Simulation summary

Q: What does OFR2 give for rock-salt silver bromide?
A: The elastic constant C33 is 74.0 GPa, the elastic constant C44 is 6.5 GPa and the elastic constant C66 is 6.5 GPa.
When it is measured, the C44 is 7.24 GPa (NaCl type, single crystal, 300 K).

Q: What does r2SCANh give for half-Heusler ZrCoSb (F-43m)?
A: The elastic constant C33 is 307 GPa, the elastic constant C44 is 76.5 GPa and the elastic constant C66 is 76.5 GPa.

Q: What does revPBE+D3 give for bixbyite In2O3 (Ia-3)?
A: The elastic constant C33 is 223 GPa, the elastic constant C44 is 56.4 GPa and the elastic constant C66 is 56.4 GPa.

Task: estimate the PBE0 result for spinel MnFe2O4 (Fd-3m).
Answer: elastic constant C33 234 GPa, elastic constant C44 89.4 GPa and elastic constant C66 89.4 GPa

Task: estimate the vdW-DF-cx result for orthorhombic Re2P (Pnma, no. 62).
Answer: elastic constant C33 530 GPa, elastic constant C44 222 GPa and elastic constant C66 185 GPa

Q: What does HSE06+D3 give for AlB2-type titanium diboride?
A: The elastic constant C33 is 531 GPa, the elastic constant C44 is 312 GPa and the elastic constant C66 is 344 GPa.
When it is measured, the C33 is 440 GPa (hexagonal, single crystal, 298 K), the C44 is 262.6 GPa (single crystal, 300 K) and the C66 is 302.7 GPa (resonant ultrasound spectroscopy).

Q: What does AM05 give for barium-I?
A: The elastic constant C33 is 11.7 GPa, the elastic constant C44 is 10.8 GPa and the elastic constant C66 is 10.8 GPa.
When it is measured, the C44 is 10 GPa (bcc).

Task: estimate the BEEF-vdW result for LaB6 (Pm-3m).
Answer: elastic constant C33 469 GPa, elastic constant C44 90.6 GPa and elastic constant C66 90.6 GPa
As measured, it has a C44 of 84 GPa (single crystal, 200 K, ultrasonic).

Task: estimate the revTPSS result for marshite (copper(I) iodide).
Answer: elastic constant C33 54.4 GPa, elastic constant C44 21.1 GPa and elastic constant C66 21.1 GPa
In the lab, it shows a C44 of 18.2 GPa (sphalerite).

Task: estimate the SCAN result for RhAs3 (Im-3).
Answer: elastic constant C33 254 GPa, elastic constant C44 81.1 GPa and elastic constant C66 81.1 GPa

Q: What does DFT-LDA give for spinel ZnGa2O4 (Fd-3m)?
A: The elastic constant C33 is 282 GPa, the elastic constant C44 is 118 GPa and the elastic constant C66 is 118 GPa.

Q: What does B3LYP give for c-boron phosphide?
A: The elastic constant C33 is 356 GPa, the elastic constant C44 is 194 GPa and the elastic constant C66 is 194 GPa.
When it is measured, the C44 is 160 GPa (zincblende, 298 K, Brillouin scattering).

Task: estimate the HSE06+D3 result for cubic Al2Mg3Si3O12 (Ia-3d, no. 230).
Answer: elastic constant C33 315 GPa, elastic constant C44 97.7 GPa and elastic constant C66 97.7 GPa
As measured, Al2Mg3Si3O12 (Ia-3d) has a C44 of 91.6 GPa (garnet, Brillouin scattering).

Q: What does MS2 give for L12 Cu3Au (Pm-3m)?
A: The elastic constant C33 is 215 GPa, the elastic constant C44 is 84.3 GPa and the elastic constant C66 is 84.3 GPa.
As measured, it has a C44 of 66.3 GPa (single crystal).

Task: estimate the GGA-PBE result for rhombohedral boron carbide.
Answer: elastic constant C33 522 GPa, elastic constant C44 144 GPa and elastic constant C66 192 GPa

Q: What does r2SCAN+D3 give for Rb2CuCl4 (Cmce)?
A: The elastic constant C33 is 33.5 GPa, the elastic constant C44 is 15.2 GPa and the elastic constant C66 is 4.6 GPa.